Computed values

According to PET-OMat-S (machine-learned potential), Br2Cl4STl2 [I4/mmm] has an average volume per atom of 29.3 Å³/atom.
At the rVV10 level, C9H8BrNO2 [P-1] shows an average volume per atom of 10.1 Å³/atom. In the lab, it shows a volume of 11.08 Å³/atom (296 K, diffraction).
At the PBEsol+U level, Ba2UCdO6 [Fm-3m] shows an average volume per atom of 15.9 Å³/atom.
According to DFT-PBEsol, FeIrTi2 [P4/mmm] has an average volume per atom of 13.6 Å³/atom.
At the DFT-r2SCAN level, B2FeW [Pnma] shows an average volume per atom of 9.1 Å³/atom.
According to rev-vdW-DF2, I2Br [C2] (+1% uniaxial strain along [100]) has an average volume per atom of 39.3 Å³/atom.
At the rVV10 level, CBrN [R3m] shows an average volume per atom of 21.2 Å³/atom.
According to PET-OMat-S (machine-learned potential), MnFe4Pd2Ni [P4/mmm] has an average volume per atom of 12.5 Å³/atom.
According to DFT-PBEsol, Zr4Ir2Co [R-3m] has an average volume per atom of 18.7 Å³/atom.
According to DFT-PBEsol, Cu2S4SnZn [Fmm2] (remark: doubtful: it relaxed to a cell whose proportions differ from the given one's by over 8%) has an average volume per atom of 19.4 Å³/atom. Experiment gives Cu2S4SnZn (I-4) a volume of 20.02 Å³/atom (293 K, diffraction).
According to WC, PtRu7 [P4/mmm] has an average volume per atom of 13.6 Å³/atom.
At the DFT-PBEsol level, AgAu3Pd4V4 [C2] (-0.5% biaxial strain parallel to (001)) (remark: doubtful) shows an average volume per atom of 14.6 Å³/atom.
At the PET-OMat-S (machine-learned potential) level, C4NbZr4 [I4/m] shows an average volume per atom of 14.1 Å³/atom.
According to optB88-vdW, CuPd2Sn [P4/mmm] has an average volume per atom of 15.8 Å³/atom.
According to optPBE-vdW, Al5As3NP [R3m] (P = 3 GPa) has an average volume per atom of 19.7 Å³/atom.
According to PET-OMat-S (machine-learned potential), Ba2GaSe4 [P21/c] has an average volume per atom of 32.0 Å³/atom.
At the r2SCAN+rVV10 level, PtSiTi [P63mc] shows an average volume per atom of 15.3 Å³/atom.
At the HISS level, Nb2Mg [I4/mmm] shows an average volume per atom of 19.1 Å³/atom.
At the DFT-r2SCAN level, Nb8Ru [I4/mmm] shows an average volume per atom of 17.4 Å³/atom.
At the DFT-PBEsol level, Be2Cd2SSe4Zn [Cm] (ordered, space group P1, 50% unlike pairs) shows an average volume per atom of 21.5 Å³/atom.
According to r2SCAN+rVV10, RaSSrTe [R3m] has an average volume per atom of 36.2 Å³/atom.
At the DFT-r2SCAN level, CdPb2Se4Sn [Cmmm] shows an average volume per atom of 27.4 Å³/atom.
According to DFT-r2SCAN, GaY [Cmcm] (+2% strain applied along the [100] axis) has an average volume per atom of 24.1 Å³/atom. Measurements on unstrained GaY (Cmcm) find a volume of 23.79 Å³/atom (diffraction).
According to DFT-HSE06, Ba2LaO6Ru [R-3] (+0.8% strain applied along the [1-100] axis) has an average volume per atom of 15.5 Å³/atom. Experimentally, unstrained Ba2LaO6Ru (P-1) has a volume of 15.59 Å³/atom (diffraction).